Within SevenNet-l3i5 (machine-learned potential), Sn$_3$Ge$_3$Si$_2$ (P3m1, no. 156) is found to have a mean atomic volume of 27 Å3/atom.

In the lab, CuRh2O4 (I41/amd) shows a volume of 10.76 Å³/atom (295 K, diffraction). CuRh2O4 (Fd-3m) was studied in PET-OMat-S (machine-learned potential), where its mean atomic volume equals 11 Å3/atom.